We ran GGA-PBEsol on monoclinic hafnia [P2_1/c] (under 6 GPa) and found that its elastic Debye temperature is 478.1 K. Measurements on HfO2 (P21/c) at ambient pressure find a Debye temperature of 484 K (polycrystal, from elastic constants, from sonic-resonance elastic moduli).

We ran r²SCAN on orthorhombic Zr3Pb [Cmcm] and found that its elastic Debye temperature is 239.2 K.